Calculated properties

formula & symmetry & system & measured & method & remark & result \\
\hline
PbFCl-type terbium oxide chloride & - & - & formation enthalpy -981.8 kJ/mol (powder, average of published experimental values) & DFT-PBE & - & formation energy from the elements -3.1 eV/atom \\
TlFeF$_{4}$ & Ama2, #40 & - & - & DFT-PBE & - & formation energy from the elements -2.1 eV/atom \\
GdPd$_{2}$PtB & P4mm, #99 & - & - & DFT-r2SCAN & - & V/N 16 Å³ per atom \\
MgSn2F6 & C2/c & - & - & DFT-r2SCAN & - & formation energy from the elements -2.8 eV/atom \\
TlSiTe$_{2}$ & P2$_{1}$/c, #14 & - & - & DFT-HSE06 & - & theoretical band gap 1.4 eV \\
AgNiF$_{3}$ & Pm-3m, #221 & - & - & PBE+U & - & formation energy from the elements -1.8 eV/atom \\
In$_{2}$GaF$_{5}$ & P4/mmm, #123 & - & - & DD-r2SCANH with spin-orbit coupling & - & DD-r²SCANH E$_{g}$(min. direct) − E$_{g}$(fundamental) 0.35 eV \\
NaV$_{2}$O$_{3}$ & Cmc2$_{1}$, #36 & - & - & r2SCAN+U & - & calculated density 4.61 g/cc; energy above the lowest-energy combination of other phases 44 meV per atom; electronic density of states at the Fermi level N(E$_{F}$) 0.19 per eV per atom \\
FePdCl6 & C2 & - & - & r2SCAN+U+rVV10 & - & V/N 23 Å³ per atom \\
RbScBr$_{3}$ & P6$_{3}$/mmc, #194 & - & - & r2SCAN+rVV10 & - & V/N 31 Å³ per atom \\
HfNiSi$_{2}$ & P4/nmm, #129 & - & - & DFT-r2SCAN & - & V/N 15 Å³ per atom \\
SrLaCoMnO$_{6}$ & Cm, #8 & - & - & r2SCAN+U & - & theoretical band gap 1.3 eV \\
Fe$_{3}$V$_{2}$O$_{10}$ & P-1, #2 & - & - & r2SCAN+U & - & formation energy from the elements -1.9 eV/atom \\
EuBiO$_{3}$ & P4/nmm, #129 & - & - & r2SCAN+rVV10 & the magnetic order is undecided & maximum local magnetic moment 5.94 μ_B; μ_0M_s 0.87 T; abs(P(E$_{F}$)) 84 %; FM stabilisation energy against the most favourable competing order 0.0 meV per magnetic atom \\
Na$_{2}$SrSnTe$_{4}$ & I-42m, #121 & - & - & r2SCAN+rVV10 & - & formation energy from the elements -1.0 eV/atom \\
Li$_{2}$Mg$_{2}$GeO$_{5}$ & P2$_{1}$, #4 & start: r²SCAN & - & G0W0@r2SCAN & - & lowest direct QP gap from one-shot GW starting from r2SCAN 6.80 eV; smallest vertical gap minus band gap by single-shot GW on r2SCAN orbitals 0.00 eV \\
Aurivillius-phase barium bismuth tantalate & I4/mmm, #139 & - & - & DFT-r2SCAN & - & magnetic moment per atom 0.0 μB per atom \\
Cs3Sn2O3Br & P-3m1 & - & - & DFT-HSE06 & - & theoretical band gap 2.9 eV \\
cobalt(III) fluoride & C2/m, #12 & - & - & r2SCAN+U & - & FM stabilisation energy against the most favourable competing order -158 meV per magnetic atom \\
WNi$_{2}$Ir & Pmmn, #59 & - & - & DFT-r2SCAN & - & bulk modulus B$_{0}$ 297 GPa \\
CaAl2Si2 & P-3m1 & - & volume 21.11 Å³/atom (diffraction) & DFT-r2SCAN & - & V/N 21 Å³ per atom \\
Ba2Ir2CdIn3 & Cm & - & - & DFT-r2SCAN & - & magnetic moment per atom 0.0 μB per atom \\
HfNbC$_{2}$ & R-3m, #166 & (10-14) facet & - & DFT-r2SCAN & - & E$_{vac}$ − E$_{F}$ 3.6 eV \\
LiFeF4 & I41md & element: Fe & - & r2SCAN+U+V & - & mean U_LR (r2SCAN) 3.89 eV; metal–ligand ⟨V⟩ (LR, r2SCAN) 0.95 eV \\
Sm$_{3}$Fe$_{4}$ThO$_{12}$ & R3, #146 & - & - & DFT-HSE06 & 4f levels left out & theoretical band gap 1.8 eV \\
Rb$_{2}$SrS$_{4}$ & I-42d, #122 & - & - & DD-r2SCANH with spin-orbit coupling & - & theoretical band gap 3.6 eV \\
Co2 Na1 O6 Os1 & Fdd2 & - & - & r2SCAN+U & - & theoretical direct gap E$_{g}$^dir 0.45 eV \\
Ni$_{3}$Cr$_{2}$S$_{6}$ & P-31m, #162 & - & - & r2SCAN+rVV10 & - & V/N 15 Å³ per atom \\
RbNaSe & Pnma, #62 & - & - & DFT-PBE & - & V/N 31 Å³ per atom \\
NiNb$_{3}$S$_{6}$ & P6$_{3}$22, #182 & - & - & DFT-r2SCAN & - & formation energy from the elements -1.2 eV/atom \\
MgBe$_{2}$As$_{2}$ & P-3m1, #164 & - & - & DFT-r2SCAN & - & V/N 16 Å³ per atom \\
CaCO3 & P212121 & - & CaCO3 (calcite, R-3c): bulk modulus 70 GPa & DFT-r2SCAN & - & bulk modulus B$_{0}$ 65 GPa \\